DFT results

## orthorhombic TiPtAu₂ (Cmcm, orthorhombic)
r2SCAN results
λ: 0.406
electronic MFP λe (T = 300 K): 4.805 nm

## orthorhombic Nb₃Mo (Cmcm, orthorhombic)
r2SCAN results
λ: 0.778
electronic MFP λe (T = 300 K): 4.574 nm
expt.: Nb3Mo (alloy, Im-3m): electron–phonon coupling constant 0.573 (by McMillan's formula, McMillan formula)

## cubic Rh₂CuGa (Fm-3m, cubic), on the lattice of Rh2CuSn
PBEsol results
λ: 0.298
electronic MFP λe (T = 300 K): 8.463 nm

## Ti3NbIr2 (Cmmm)
PBEsol results
λ: 0.342
electronic MFP λe (T = 300 K): 10.59 nm

## orthorhombic Sr₂AuGe (Amm2, orthorhombic), on the lattice of Sr2IrGe
PBEsol results
λ: 0.416
electronic MFP λe (T = 300 K): 4.760 nm

## monoclinic V₄CN (C2/m, monoclinic)
r2SCAN results
λ: 0.344
electronic MFP λe (T = 300 K): 5.819 nm

## orthorhombic AuPd₂Al₄ (Cmmm, orthorhombic)
r2SCAN results
λ: 0.433
electronic MFP λe (T = 300 K): 12.81 nm

## half-Heusler MgNiSb (F-43m, cubic)
r2SCAN results
λ: 0.274
electronic MFP λe (T = 300 K): 13.22 nm